DFT results

[r²SCAN+rVV10] RbSm2Ag3Se5 (Cmcm, no. 63): atomic volume = 26 Å³/atom; vs measured: volume = 26.06 Å³/atom (diffraction)
[r²SCAN+rVV10] KSnAs (P6_3mc, no. 186): atomic volume = 31 Å³/atom; vs measured: volume = 31.13 Å³/atom (diffraction)
[r2SCAN meta-GGA] NaInF4 (P21/c): atomic volume = 14 Å³/atom
[r2SCAN meta-GGA] EuRh2P2 (I4/mmm): atomic volume = 16 Å³/atom
[r2SCAN meta-GGA] SrOs2O6 (P-31m): atomic volume = 14 Å³/atom
[r2SCAN meta-GGA] Sc2Pd6B (P4/mmm, no. 123): atomic volume = 15 Å³/atom
[r²SCAN+rVV10] ordered Cs0.5Rb0.5SnI3 (P6_3/mmc, no. 194): atomic volume = 46 Å³/atom
[r²SCAN+rVV10] MgP2O4F4 (C2/c, no. 15): atomic volume = 12 Å³/atom